Computed values

Formula  Symmetry  Case  Functional  Remark  Result  lab value
GeIBr  Pmn21  -  r2SCAN+rVV10  without LO-TO splitting  maximum zone-center phonon frequency (no LO-TO splitting) 197 1/cm  -
rhombohedral In₄N₂PAs  R3m  -  DFT (PBEsol)  -  minimum optical phonon frequency ω_min at the Γ point (imaginary modes negative) 31.66 1/cm  -
monoclinic Ag₂CdSnSSe₃  Cm  -  HSE06 hybrid DFT  -  atomic volume 27.3 Å³ per atom  -
HfSn3S6Te2  P3m1  -  rVV10  without LO-TO splitting  maximum zone-center phonon frequency (no LO-TO splitting) 313 1/cm  -
Ga3GeCN3  Pm  -  HSE06 hybrid DFT  doubtful: it includes the strain energy of another functional's geometry  heat of formation -0.30 eV per atom  -
monoclinic Cs₂BaCaZnSe₄  Cm  -  r2SCAN meta-GGA  -  shortest Ca nearest-neighbour distance 2.757 Å; longest Ca bond length in the first coordination shell 2.794 Å  -
Zr5In3  Cmmm  on the lattice of Ti5In3  rSCAN  -  calculated energy gap 0.00 eV  -
tetragonal mercury telluride  P4₂/mnm  +1.5% equibiaxial strain in (001)  PBEsol+D3(BJ)  without LO-TO splitting  maximum zone-center phonon frequency (no LO-TO splitting) 147 1/cm  HgTe (zinc blende, F-43m): highest zone-centre phonon 116 cm⁻¹ (film, 1.5 K, resonant Raman scattering)
monoclinic RbKAuAs  P2₁/m  -  DFT (PBEsol)  -  Θ_D (elastic) 144.1 K  -
SbNbO4  Cmc21  -0.8% biaxial strain in the (001) plane  r2SCAN meta-GGA  without LO-TO splitting  maximum zone-center phonon frequency (no LO-TO splitting) 893 1/cm  -
zinc-blende indium antimonide  -  +2.4% uniaxial deformation along [110]  GAM  -  atomic volume 39.0 Å³ per atom  unstrained InSb (F-43m): volume 33.85 Å³/atom (diffraction)
hexagonal molybdenum dinitride  P6̄m2  -2% equibiaxial strain in (0001)  rVV10  -  atomic volume 9.5 Å³ per atom  -
monoclinic ZrW₂S₅Se  Cm  +2.25% equibiaxial strain in (001)  r2SCAN+rVV10  -  minimum optical phonon frequency ω_min at the Γ point (imaginary modes negative) 57.83 1/cm  -
rhombohedral Cs₄BeAs₂  R3̄m  -  PET-OMat-S (machine-learned potential)  -  heat of formation -0.40 eV per atom  -
orthorhombic InGaSe₃  Cmc2₁  -  r2SCAN+D3(BJ)  -  harmonic average of the effective mass of holes over crystal directions 0.632 m0  -
trigonal Co₂AlSi₂  P3̄m1  -  PET-OMat-S (machine-learned potential)  -  minimum optical phonon frequency ω_min at the Γ point (imaginary modes negative) 198.6 1/cm  -
monoclinic Ti₃Se₂S₄  C2/m  -  r2SCAN+D3(BJ)  -  shortest Se nearest-neighbour distance 2.534 Å; longest Se bond length in the first coordination shell 2.549 Å  -
monoclinic Hg₂SbPO₄I₂  Pm  -  DFT-LDA  -  heat of formation -1.10 eV per atom  -
orthorhombic PbZn₃SSe₃  Pmm2  -  r2SCAN meta-GGA  without LO-TO splitting  maximum zone-center phonon frequency (no LO-TO splitting) 283 1/cm  -
cubic Ca₂AlTaO₆  Fm3̄m  -  DFT (PBEsol)  -  atomic volume 11.2 Å³ per atom  -
tetragonal Cd₄Co  I4/m  under biaxial strain of +2.25% in the (001) plane, other dimensions fixed  PET-OMat-S (machine-learned potential)  without LO-TO splitting  maximum zone-center phonon frequency (no LO-TO splitting) 187 1/cm  -
tetragonal ordered In₀.₈Al₀.₂N  I4̄m2  -  PET-OMAD-S (machine-learned potential)  -  minimum optical phonon frequency ω_min at the Γ point (imaginary modes negative) 78.20 1/cm  -
NbNi4  I4/m  -  DFT (PBEsol)  -  minimum optical phonon frequency ω_min at the Γ point (imaginary modes negative) 184.6 1/cm  -
trigonal Al₄N₃P  P3m1  -  r2SCAN+SOC  -  heat of formation -1.14 eV per atom  -